Simulation summary

Crystal; Space group; measured; Functional; Remark; Energy of formation [eV per atom]
Ag2Pd2Al3; Imm2; -; r²SCAN+D3(BJ); -; -0.42
SrAs3; C2/m; -; HSE06; -; -0.70
IrCu; I41/amd; -; PET-OMat-S (machine-learned potential); -; 0.14
InGa2; R-3m; -; MACE-MPA-0 (machine-learned potential); doubtful: it relaxed to a cell whose proportions differ from the given one's by over 8%; 0.08
CaCuNiP2; I-4m2; -; HSE06; -; -0.77
Hf2ZnGa5; Cmmm; -; LDA; -; -0.37
Ba6ZrSe2S6; Fm-3m; -; PET-OMAD-S+D3(BJ) (machine-learned potential); -; -2.04
HfTh2O3I6; Cm; -; LDA; -; -2.49
La2Rh3Ni; R-3m; -; r2SCAN; -; -0.65
BSi2As; I-42d; -; LAK; doubtful: it includes the strain energy of another functional's geometry; -0.05
Ca4GeAs; P4/mmm; -; LDA; -; -0.85
Hf2GaO; R3m; -; PBEsol; -; -1.38
ordered PbS0.75Te0.25; Amm2; -; TPSS; doubtful: it includes the strain energy of another functional's geometry; -0.50
W2ReS5Te; Cm; -; r²SCAN-L; doubtful: it includes the strain energy of another functional's geometry; -0.60
LaNbO4; C2/m; -; PBEsol; -; -3.08
Zn2Ni3Si; R-3m; -; mBEEF; -; -0.30
Fe4AsP3Te4; P1; -; MACE-MPA-0 (machine-learned potential); -; -0.28
HfTiMnCo; P4mm; -; r2SCAN; -; -0.21
YSc3Ag4; P4/mmm; -; PBEsol; -; -0.30
BaSrMgAs2; Cmc2_1; -; PET-OMAD-S+D3(BJ) (machine-learned potential); -; -1.10
ScNi5; Cmmm; -; MACE-MPA-0 (machine-learned potential); -; -0.23
CaI2; P4_2/mnm; CaI2 (P-3m1): formation enthalpy -128.49 kcal/mol (298 K); WC; -; -1.79
TlSrFCl2; P2_1/m; -; LDA; doubtful: it includes the strain energy of another functional's geometry; -2.32
Hf4CoAg; P4/mmm; -; LDA; -; -0.22
KCO3; R-3c; -; LDA; -; -1.59
powellite (CaMoO4); -; formation enthalpy -1545 kJ/mol (298.15 K, solution calorimetry and solubility); LDA; -; -2.91
Au3PtGa4; P4/mmm; -; r2SCAN; -; -0.12
HfPt2; I4/mmm; -; RPA@r²SCAN; -; -1.07
ordered ScZn0.75Mg0.25; R-3m; -; PET-MAD-S 1.6 (machine-learned potential); -; -0.33
Sc2Ge; P63/mmc; -; SevenNet-l3i5 (machine-learned potential); -; -0.63
SnZr3SeTe7; Pm; -; rVV10; -; -0.68
ScPdSn; F-43m; -; PBEsol; -; -0.85